Compound, Space group, Case, Theory, Remark, Highest zone-center phonon frequency [cm⁻¹], experiment
CaIPSr, R3m, -, DFT (PBEsol), without LO-TO splitting, 242, -
Au5Mn, Cmmm, -, DFT (PBEsol), without LO-TO splitting, 174, -
C2HgN2S2, C2/m, -, PET-OMAD-S+D3(BJ) (machine-learned potential), without LO-TO splitting, 2094, highest zone-centre phonon = 2112 cm⁻¹ (Raman spectroscopy)
Hg5Te7Zn2, I-4m2, -, PET-OMat-S (machine-learned potential), without LO-TO splitting, 166, -
ScNi4In, Cmmm, -, HSE03, without LO-TO splitting, 343, -
Sc2BiSe, R-3m, -, PET-MAD-S 1.6 (machine-learned potential), without LO-TO splitting, 213, -
TaMo3, Immm, +1.5% shear strain between [010] and [001], DFT (r2SCAN), without LO-TO splitting, 262, -
Cd4HgSeTe4, R3m, -, DFT (r2SCAN), without LO-TO splitting, 181, -
AlCoCu, I4mm, -3.6% uniaxial strain along [110], DFT (PBEsol), without LO-TO splitting, 335, -
AlSnTe3, P-31m, "+2% biaxial strain in the (0001) plane, other dimensions held", rVV10, without LO-TO splitting, 235, -
Hg3Se2Te3Zn2, R3m, -, PET-OMat-S (machine-learned potential), without LO-TO splitting, 201, -
AlIn2N5Sc2, R3m, on the lattice of Sc2Ga2AlN5, DFT (PBEsol), without LO-TO splitting, 753, -
BaCaSe4Sr2, Cmmm, "+1.5% biaxial strain in the (010) plane, other dimensions held", DFT (PBEsol), without LO-TO splitting, 186, -
B2 rhodium aluminide, Pm-3m, -1% biaxial strain in the (111) plane, DFT (LDA), without LO-TO splitting, 312, -
C2GeInMo4, P-6m2, -, PET-MAD-S 1.6 (machine-learned potential), without LO-TO splitting, 578, -
ordered PbS0.8Te0.2, C2/m, -, PET-OMAD-S (machine-learned potential), without LO-TO splitting, 206, -
AlB2N3, Cmc21, +3% biaxial strain in the (001) plane, DFT (r2SCAN), without LO-TO splitting, 1063, -
AlAs4Ga2In, Amm2, -, DFT (PBEsol), without LO-TO splitting, 348, -
B35 iron germanide, -, -2.4% uniaxial strain along [1-100], DFT (r2SCAN), without LO-TO splitting, 320, "unstrained FeGe (cubic B20, P213): highest zone-centre phonon = 290 cm⁻¹ (single crystal, far-infrared reflectivity)"
CuZn2GaTe4, I-42m, -, DFT (PBEsol), without LO-TO splitting, 200, -
Al3BP3Sb, P3m1, at 6 GPa, hybrid DFT (HSE06), without LO-TO splitting, 613, -
Au5In, P-62m, -, DFT (r2SCAN), without LO-TO splitting, 140, -
S3SbZn, C2/m, -, rVV10, without LO-TO splitting, 309, -
MgSe3Te2Zn4, R3m, -, DFT (r2SCAN), without LO-TO splitting, 288, -
Bi2Ca2O7, C2/m, on the lattice of Ca2V2O7, DFT (PBEsol), without LO-TO splitting, 743, -
thortveitite-type scandium pyrogermanate, -, +0.75% biaxial strain in the (100) plane, hybrid DFT (HSE06), without LO-TO splitting, 1036, -
Pb7CdTe8, Pmmm, -, GFN1-xTB (tight binding), without LO-TO splitting, 158, -
CdPbSn2Te4, P2/m, -, DFT (r2SCAN), without LO-TO splitting, 116, -
B2Fe3Pt, Fmm2, -, SevenNet-l3i5 (machine-learned potential), without LO-TO splitting, 465, -
SrCaTi2O6, Pmc21, -, DFT (r2SCAN), without LO-TO splitting, 829, -
Al2B3N5, I-4m2, at 2.5 GPa, DFT (PBEsol), without LO-TO splitting, 1128, -
ordered BaTe0.75Se0.25, Pm-3m, -, r2SCAN+D3(BJ), without LO-TO splitting, 115, -